DFT results

According to SevenNet-0+D3(BJ) (machine-learned potential), TaWReS6 (Cm) has a formation energy of -0.90 eV/atom.
At the SevenNet-l3i5 (machine-learned potential) level, monoclinic Ba₃Zn₂P₄ (C2/m, no. 12) shows a formation energy of -0.87 eV/atom.
According to PBEsol, trigonal TlHgInCl₆ (P312, no. 149) has a formation energy of -0.95 eV/atom.
At the LDA level, monoclinic AgAuCd₄Ga₂O₈ (C2, no. 5) (remark: doubtful: it includes the strain energy of another functional's geometry) shows a formation energy of -1.13 eV/atom.
According to r2SCAN+rVV10, orthorhombic Fe₅CoPt₄ (Pmmm, no. 47) (remark: doubtful: it includes the strain energy of another functional's geometry) has a formation energy of -0.26 eV/atom.
At the r²SCAN level, tetragonal BeCdPb₂As₄ (I4̄2m, no. 121) shows a formation energy of -0.09 eV/atom.
At the AM05 level, rhombohedral Ba₃Si₂GeO₉ (R3̄m, no. 166) (remark: doubtful: it includes the strain energy of another functional's geometry) shows a formation energy of -2.54 eV/atom.
At the PET-OMAD-S (machine-learned potential) level, Rh4Cu5 (I4/mmm) shows a formation energy of 0.07 eV/atom.
At the vdW-DF2 level, tetragonal Mg₂In₉Ga (P4/mmm, no. 123) (remark: doubtful: it includes the strain energy of another functional's geometry) shows a formation energy of 0.18 eV/atom.
According to MACE-MPA-0 (machine-learned potential), Ni5Ge (Cmmm) has a formation energy of -0.16 eV/atom.
According to HSE06, Ca2AuGa (P4/mmm) (remark: doubtful: it includes the strain energy of another functional's geometry) has a formation energy of -0.54 eV/atom.
At the HSE06 level, monoclinic BaCuCrTe₃ (P2₁/m, no. 11) (remark: doubtful: it includes the strain energy of another functional's geometry) shows a formation energy of -0.94 eV/atom.
At the PBEsol level, WMoO6 (Pm) (remark: doubtful: it includes the strain energy of another functional's geometry) shows a formation energy of -2.03 eV/atom.
At the HSE06 level, monoclinic Cu₂SiS₃ (remark: doubtful: it includes the strain energy of another functional's geometry) shows a formation energy of -0.56 eV/atom.
According to HSE06, HfWC (P31m) has a formation energy of -0.44 eV/atom.
At the MACE-MPA-0 (machine-learned potential) level, Sc3RuCoAlGa3 (P-6) shows a formation energy of -0.58 eV/atom.
At the rMS-RPBEl level, tetragonal Zr₄RuRh (P4/mmm, no. 123) (remark: doubtful: it includes the strain energy of another functional's geometry) shows a formation energy of -0.51 eV/atom.
According to MACE-MPA-0+D3(BJ) (machine-learned potential), RbCdInI5Br (P1) (remark: doubtful: it relaxed to a cell whose proportions differ from the given one's by over 8%) has a formation energy of -1.10 eV/atom.
At the HSE06 level, tetragonal V₂Au₃ (P4/nmm, no. 129) (remark: doubtful: it includes the strain energy of another functional's geometry) shows a formation energy of -0.13 eV/atom.
At the r²SCAN level, Mg3ZnGa4 (Immm) shows a formation energy of -0.05 eV/atom.
According to LDA, a 2D slab of monoclinic VSnS₂Se₂ (P2/m, no. 10) (1 layer thick) (remark: doubtful: it includes the strain energy of another functional's geometry) has a formation energy of -0.47 eV/atom.
At the HSE06 level, tetragonal Mn₂AlSi (P4/mmm, no. 123) (remark: doubtful: it includes the strain energy of another functional's geometry) shows a formation energy of 0.36 eV/atom.
According to r²SCAN, orthorhombic HfTa₂C₂ (Immm, no. 71) has a formation energy of -0.81 eV/atom.
At the LDA level, CdZn3S2Se2 (Amm2) (remark: doubtful: it includes the strain energy of another functional's geometry) shows a formation energy of -0.70 eV/atom.
According to PET-OMAD-S (machine-learned potential), tetragonal TaW₅Au₂ (P4̄m2, no. 115) has a formation energy of 0.24 eV/atom.
At the HSE06+D3(BJ) level, a sheet of Bi5SbSe3Te6 (Cm) (1 layer) (remark: doubtful: it includes the strain energy of another functional's geometry) shows a formation energy of -0.16 eV/atom.
According to PBEsol, Sr4AlIn3 (Pm) has a formation energy of -0.28 eV/atom.
At the PET-OMAD-S (machine-learned potential) level, orthorhombic MoSi₂ (Pnma, no. 62) shows a formation energy of -0.56 eV/atom. When MoSi2 (I4/mmm) is measured, the formation enthalpy is -137 kJ/mol (give or take 0.016, at 298 K, by combustion calorimetry).
According to r2SCAN+D3(BJ), monoclinic AgNCO (P2₁/m, no. 11) has a formation energy of -0.30 eV/atom. Experimentally, AgNCO (P21/m) has a formation enthalpy of -21.2 kcal/mol (cyanate, single crystal).
According to LDA, hexagonal MgSc₂N (P6₃/mmc, no. 194) (remark: doubtful: it includes the strain energy of another functional's geometry) has a formation energy of -1.21 eV/atom.
At the PET-OMat-S (machine-learned potential) level, rhombohedral Ta₃V₃Nb (R3̄, no. 148) shows a formation energy of 0.04 eV/atom.
At the HSE06 level, cubic Sc₂Pd (Fd3̄m, no. 227) (remark: doubtful: it includes the strain energy of another functional's geometry) shows a formation energy of -0.79 eV/atom.